DFT results

Q: What does r2SCAN give for Ga3AsP2O12 [C2] (+1.6% biaxial strain in the (001) plane) (remark: doubtful)?
A: The hole conductivity effective mass (directional harmonic mean) is 3.872 m_0.

Q: What does PBE+U give for HfZnO3 [R32] (+1.5% uniaxial strain along [0001])?
A: The hole conductivity effective mass (directional harmonic mean) is 1.978 m_0.

Q: What does PBE+D3(BJ) give for SnGeSiN4 [Pm] (+1% uniaxial strain along [100]) (remark: doubtful)?
A: The hole conductivity effective mass (directional harmonic mean) is 2.782 m_0.

Task: estimate the PBEsol result for ordered MgSn0.5Si0.5Sb2 [I-4].
Answer: hole conductivity effective mass (directional harmonic mean) 0.146 m_0

Q: What does PBEsol give for beta-quartz silica (+1.5% biaxial strain in the (0001) plane) (remark: doubtful)?
A: The hole conductivity effective mass (directional harmonic mean) is 2.441 m_0.

Q: What does optB88-vdW give for Li2GeMoO6 [R-3]?
A: The hole conductivity effective mass (directional harmonic mean) is 1.989 m_0.

Q: What does LDA give for ScGe2SbTe5 [P3m1]?
A: The hole conductivity effective mass (directional harmonic mean) is 0.135 m_0.

In the lab, PbFCl (P4/nmm) at ambient pressure shows a melting point of 874 K.
Q: What does PBEsol give for matlockite PbFCl (at 4 GPa)?
A: The hole conductivity effective mass (directional harmonic mean) is 0.820 m_0 and the Tm is 1114 K.

Q: What does PBEsol give for ordered Hf0.5Zr0.5O2 [P-4m2] (remark: doubtful)?
A: The hole conductivity effective mass (directional harmonic mean) is 1.621 m_0.

Task: estimate the PBEsol+D3(BJ) result for La4O3S3 [P2/m] (at 4.5 GPa) (remark: doubtful).
Answer: hole conductivity effective mass (directional harmonic mean) 0.604 m_0

Experiment gives unstrained SiC (phase not stated) a hole mass of 1 m_e (mean value).
Task: estimate the BLYP result for 15R-silicon carbide [R3m] (-1.5% biaxial strain in the (0001) plane).
Answer: hole conductivity effective mass (directional harmonic mean) 0.761 m_0

Task: estimate the GLLB-SC result for ordered Hf0.25Zr0.75O2 [Pmm2] (remark: doubtful).
Answer: hole conductivity effective mass (directional harmonic mean) 1.447 m_0

Q: What does PBEsol give for ordered In0.2Ga0.4Al0.4P [R3m]?
A: The hole conductivity effective mass (directional harmonic mean) is 0.303 m_0.

Q: What does BLYP give for BaCdMoWO8 [I-4] (remark: doubtful)?
A: The hole conductivity effective mass (directional harmonic mean) is 3.100 m_0.

Task: estimate the PBEsol result for Pb6SSe3Te2 [Pm] (+3% uniaxial strain along [001], other dimensions held) (remark: doubtful: the gap is so narrow that the bands may be inverted).
Answer: hole conductivity effective mass (directional harmonic mean) 0.131 m_0

Task: estimate the PBEsol result for Pb2TiSnO6 [P4mm] (+3.6% biaxial strain in the (110) plane).
Answer: hole conductivity effective mass (directional harmonic mean) 0.672 m_0, strain energy 21.15 meV atom⁻¹ and average in-plane stress (tensile positive) 7.009 GPa